We ran HSEsol on ThCr2Si2-type LaNi2As2 (+1.5% (001) biaxial strain) and found that its volume is 17 Å³/atom.

We ran r2SCAN+rVV10+SOC on monoclinic Rb2AgInBr4 (space group No. 10) and found that its volume is 34 Å³/atom.

We ran HISS on monoclinic Sc4TiVNi6 (space group No. 12) (under an applied pressure of 5 GPa) and found that its volume is 14 Å³/atom.

In experiments on AgAlS2 (P3m1), the volume is 18.14 Å³/atom (diffraction). We ran r²SCAN on AgAlS2 (space group P-4m2) and found that its volume is 21 Å³/atom.